According to DFT-PBEsol, the scandium palladium antimonide ScPd$_6$Sb (P4/mmm) has an enthalpy of formation of -0.64 eV atom⁻¹. At the DFT (r2SCAN) level, Al$_3$InSbAs$_3$ (Pm) shows an average distance from the Al site to its 4 nearest neighbors of 2.532 Å. At the MS0 level, Li$_5$PSe (P4/mmm) shows a cell volume per atom of 14.5 Å³/atom. At the PET-OMat-S (machine-learned potential) level, dititanium nitride (P-31m) shows a bulk modulus B of 189 GPa. At the vdW-DF3-opt2 level, In$_2$Cu$_2$Zn$_2$TiZr (P-4m2) shows an electronic DOS in a window of about ±0.2 eV centered on the Fermi energy of 0.511 states/eV per atom. According to r2SCAN+rVV10, Ba3P2O2S6 (P-3m1) has an electron effective mass of 0.51 m0. At the hybrid DFT (HSE06) level, the mercury zinc cadmium selenide Hg$_2$ZnCd$_3$Se$_6$ (P1) shows a theoretical band-gap energy of 0.99 eV. At the hybrid DFT (HSE06) level, SiGe (P3m1) (remark: without LO-TO splitting) shows an ω$_{max}$(Γ) of 422 1/cm. When Si0.5Ge0.5 (diamond-type random alloy, Fd-3m) is measured, the highest zone-centre phonon is 490 cm⁻¹ (film, 300 K, Raman scattering). At the hybrid DFT (HSE06) level, SnPbSi (P-3m1) shows an enthalpy of formation of 0.38 eV atom⁻¹. According to G0W0+BSE, Ba2ZrHfO6 (Fm-3m) has a 589 nm refractive index with excitonic contributions included of 2.195. According to DFT-PBEsol, AlPdAu$_6$ intermetallic (I4/mmm) has a cell volume per atom of 16.3 Å³/atom. According to DFT-PBEsol, AuInBi intermetallic (P6$_3$mc) has an electronic DOS in a window of about ±0.2 eV centered on the Fermi energy of 0.482 states/eV per atom. According to DFT (r2SCAN), TiCo$_2$Ga intermetallic (Fm-3m) ((001) biaxial strain, ε$_∥$ = +4.5%, ε$_⊥$ = 0) (remark: doubtful) has a magnetization M of 0.27 μ_B/atom. Experimentally, unstrained TiCo2Ga (Fm-3m) has a saturation moment per atom of 0.1875 μB. According to DFT (LDA), SnGeSi6 (Pm) has a cell volume per atom of 21.2 Å³/atom. At the BLYP level, RhZn2Ga (P63/mmc) shows an electronic DOS in a window of about ±0.2 eV centered on the Fermi energy of 0.461 states/eV per atom. At the hybrid DFT (HSE06) level, TaMn4Os (F-43m) shows a bulk modulus B of 306 GPa. According to HSE12, Ga$_5$InP$_3$As$_3$ (P3m1) has a theoretical band-gap energy of 1.36 eV. According to PET-OMat-S (machine-learned potential), Ag3VSe4 (P-43m) has a shear modulus (VRH average) of 8.05 GPa, a Young's modulus (Voigt–Reuss–Hill average) of 21.18 GPa, an elastic tensor component C$_{11}$ of 34.05 GPa, an elastic tensor component C$_{12}$ of 11.75 GPa, an elastic tensor component C$_{44}$ of 6.46 GPa and a ν (Hill average) of 0.316. At the N12 level, InAlPAs (R3m) (+1% biaxial strain in the (0001) plane) shows a theoretical direct band gap of 1.389 eV. At the DFT-PBEsol level, rhombohedral potassium rubidium indium chloride (KRb₂InCl₆) (R3̄, rhombohedral) (remark: without LO-TO splitting) shows an ω$_{max}$(Γ) of 271 1/cm. At the DFT-PBEsol level, Ca2RhPdGa (Imm2) (remark: without LO-TO splitting) shows an ω$_{max}$(Γ) of 239 1/cm. At the DFT (r2SCAN) level, VPtGa intermetallic (F-43m) (remark: without LO-TO splitting) shows an ω$_{max}$(Γ) of 228 1/cm. According to DFT-PBEsol, the calcium tantalum nitride Ca$_3$TaN$_3$ (Cmcm) (remark: without LO-TO splitting) has an ω$_{max}$(Γ) of 795 1/cm. According to DFT (LDA), LaGaZn intermetallic (C2/m) has a cell volume per atom of 21.2 Å³/atom. At the GAM level, HgZn$_8$ intermetallic (I4/mmm) shows a theoretical band-gap energy of 0.00 eV. At the CAM-B3LYP+SOC level, Al$_3$GaSb$_2$Bi$_2$ (Fmm2) shows a cell volume per atom of 30.4 Å³/atom. According to DFT (r2SCAN), Nb$_6$C$_2$ON$_3$ (Cm) (biaxial ε$_∥$ = +1.2%, (001) plane) has a lowest optical-branch frequency at the BZ center (negative for an imaginary mode) of 180.6 1/cm. According to hybrid DFT (HSE06), černýite (copper cadmium tin sulphide) has a theoretical band-gap energy of 1.11 eV. In experiments on it, the band gap is 1.29 eV (stannite, direct). At the SCAN+rVV10 level, Pt$_9$MgAl$_2$ intermetallic (P-3m1) shows an enthalpy of formation of -0.83 eV atom⁻¹. According to HSEsol, the titanium zirconium vanadium germanide Ti$_2$ZrVGe$_2$ (P-4m2) (biaxial ε$_∥$ = -1%, (001) plane) has an electronic DOS in a window of about ±0.2 eV centered on the Fermi energy of 0.644 states/eV per atom. According to rVV10, POFCl$_2$ (P2$_1$/c) has a theoretical band-gap energy of 4.67 eV. According to PET-MAD-S 1.6 (machine-learned potential), Sc6CuAuIn4 (I4/mmm) has a cell volume per atom of 21.0 Å³/atom.